According to PBEsol, HfNiGe2Si2 (C2) has a mean atomic volume of 15.2 Å³/atom. According to rigid-ion Morse (force field), rock-salt magnesium oxide (+3% [111] uniaxial strain, lateral dimensions fixed) has an elastic strain energy of 8.031 meV/atom and a σ (uniaxial, tension positive) of 8.881 GPa. At the PBE level, GeSiN2O (Cm) (-0.5% biaxial strain in the (001) plane) (remark: without LO-TO splitting) shows a maximum zone-center phonon frequency (no LO-TO splitting) of 959 1/cm. According to r²SCAN, double perovskite strontium copper tellurate has a calculated bandgap of 0.80 eV. At the PBE level, ordered Ge₀.₅Si₀.₅O₂ (Cmmm, No. 65) (under uniaxial strain of -2% in the [100] direction) shows a cell parameter a of 6.004 Å, a cell length b of 6.187 Å, a cell length c of 2.822 Å, a ρ of 5.219 g/cm^3, an average nearest-neighbor distance of 1.807 Å and a shortest center-to-vertex distance in the O coordination polyhedron of 1.780 Å. According to PBEsol, ordered GaAs₀.₈Sb₀.₂ (Cm, No. 8) has a mean atomic volume of 23.8 Å³/atom. At the PBE level, a sheet of ZrPI (+1% biaxial strain in its plane) shows an electron effective mass of 0.61 mₑ. According to LDA, MnCuTi₂O₆ (R3, No. 146) has a density of states within about 0.2 eV of the Fermi energy of 0.295 states/eV per atom, a spin polarisation in the vicinity of the Fermi level of 99.11 % and a max. atomic spin moment m_s of 3.657 μ_B. At the PBE+D4 level, ordered Mg₀.₂₅Zn₀.₇₅S (Pmc2₁, No. 26) shows a calculated bandgap of 2.41 eV. In experiments on Mg0.25Zn0.75S (alloy, P63mc), the band gap is 3.95 eV (film, 300 K, optical transmission). At the PET-OMAD-S (machine-learned potential) level, AlBNP (Cm, No. 8) (under uniaxial strain of -0.5% in the [001] direction) shows a mean atomic volume of 11.7 Å³/atom. At the PBE level, La2ScAlO6 (P4/mmm) shows a calculated bandgap of 2.95 eV. According to r²SCAN, ordered Hf₀.₂₅Ti₀.₇₅Si (Pm, No. 6) (strained +0.75% in shear between [100] and [010]) has an average nearest-neighbor distance of 2.493 Å, a shortest center-to-vertex distance in the Hf coordination polyhedron of 2.636 Å and a longest Hf bond length in the first coordination shell of 2.867 Å. At the PET-OMat-S (machine-learned potential) level, KMnH₃ (Pm3̄m, No. 221) shows a Hill-averaged shear modulus G_H of 32.10 GPa, a modulus of elasticity (Hill average) of 73.10 GPa, a C11 of 61.63 GPa, a C12 of 19.78 GPa, a C44 of 42.76 GPa and a VRH Poisson's ratio of 0.139. According to PET-OMAD-S (machine-learned potential), beta-tin-type InSb (I-4m2) has a mean atomic volume of 26.7 Å³/atom. Experiment gives InSb (F-43m) a volume of 33.85 Å³/atom (diffraction). According to PBE, W4Ag (I4/mmm) (remark: doubtful: it includes the strain energy of another functional's geometry) has a ΔH_f of 0.48 eV/atom. At the PET-OMat-S (machine-learned potential) level, NiFe₂ (Fm3̄m, No. 225) shows a lowest optical phonon frequency at Γ (imaginary shown as negative) of 193.8 1/cm. According to PBEsol, Fe₃CoNi₂ (C2/m, No. 12) (under uniaxial strain of -1% in the [001] direction) has a density of states within about 0.2 eV of the Fermi energy of 0.885 states/eV per atom, a spin polarisation in the vicinity of the Fermi level of -60.41 % and a max. atomic spin moment m_s of 2.670 μ_B. According to MACE-MPA-0 (machine-learned potential), Sn3C2Ge (P3m1) has a Hill-averaged shear modulus G_H of 22.10 GPa, a modulus of elasticity (Hill average) of 60.77 GPa, a C11 of 117.6 GPa, a C12 of 62.09 GPa, a C13 of 66.21 GPa and a C33 of 106.8 GPa. According to LDA, GeSi5N8 (Pm) (+0.8% biaxial strain in the (010) plane) has a longest Ge bond length in the first coordination shell of 1.833 Å and a (010) out-of-plane strain of -0.331 %. According to PBE, cuprite cuprous oxide (ε_biax = +1.2% in the (111) plane) has a cell parameter a of 4.314 Å, a ρ of 5.925 g/cm^3, an average nearest-neighbor distance of 1.867 Å, a shortest center-to-vertex distance in the Cu coordination polyhedron of 1.864 Å, a longest Cu bond length in the first coordination shell of 1.870 Å and a (111) out-of-plane strain of -2.086 %. In experiments on unstrained Cu2O (Pn-3m), the density is 6 g/cm³ (293 to 298 K). In experiments on unstrained Cu2O (cubic, Pn-3m), a = 4.2 Å. According to LDA, ScFeGe (P6̄2m, No. 189) has a density of states within about 0.2 eV of the Fermi energy of 1.153 states/eV per atom, a spin polarisation in the vicinity of the Fermi level of -54.64 % and a max. atomic spin moment m_s of 1.573 μ_B. As measured, ScFeGe (P-62m) has an ordered moment of 0.53 μB (hexagonal Fe2P-type, single crystal, for Fe, 4 K, single-crystal neutron diffraction). At the PBEsol level, Cu₇GeSi (P3m1, No. 156) (keeping the Co₇GeSi lattice) shows a calculated bandgap of 0.00 eV. According to r²SCAN, Ta2O5 (Cmmm) (remark: doubtful: it includes the strain energy of another functional's geometry) has a ΔH_f of -3.09 eV/atom. Experiment gives Ta2O5 (phase not stated) a formation enthalpy of -2090.9 kJ/mol (298 K). According to SevenNet-l3i5 (machine-learned potential), MgZn₅O₆ (Cm, No. 8) (ε_biax = -1.6% in the (001) plane) has a mean atomic volume of 12.2 Å³/atom. According to PBE+D3(BJ), ordered WSnS₁.₅Se₂.₅ (P3m1, No. 156) (at 6 GPa) has a cell parameter a of 3.354 Å, a cell length c of 23.65 Å, a ρ of 7.899 g/cm^3, an average nearest-neighbor distance of 2.563 Å, a shortest center-to-vertex distance in the W coordination polyhedron of 2.445 Å and a longest W bond length in the first coordination shell of 2.540 Å. At the vdW-DF-cx level, a two-dimensional crystal of SnCdTe₂ shows a hole effective mass (harmonic mean over directions) of 0.909 mₑ. At the optB88-vdW level, ordered PTe₀.₅Se₀.₅ (R3̄m, No. 166) shows a C33 of 90.86 GPa, a C44 of 44.06 GPa, a VRH Poisson's ratio of 0.311, an aggregate compressional wave velocity V_P of 4.640 km s⁻¹, a v_t (polycrystal) of 2.431 km s⁻¹ and a Debye temperature from elastic wave velocities of 288.4 K. According to LDA (VWN), Pt₂Fe₃ (Immm, No. 71) has a net spin moment of 1.79 μB/atom. At the LDA level, PbSiAs2 (R3m) (+1.5% biaxial strain in the (0001) plane) shows a mean atomic volume of 28.8 Å³/atom. At the PBEsol level, MgS (F-43m) shows a total (electronic + ionic) dielectric constant of 6.7. In the lab, MgS (rock salt, Fm-3m) shows a static permittivity of 11. According to PBE, beta-Ge3N4 (P63/m) (-1% biaxial strain in the (0001) plane) has an electron effective mass of 0.24 mₑ. According to PBEsol, NbWSe4 (Cmmm) has a ρ of 7.555 g/cm^3, an average nearest-neighbor distance of 2.501 Å, a cell parameter a of 8.792 Å, a cell length b of 8.860 Å, a cell length c of 3.344 Å and an average Se-site bond length (3 nearest neighbors) of 2.521 Å.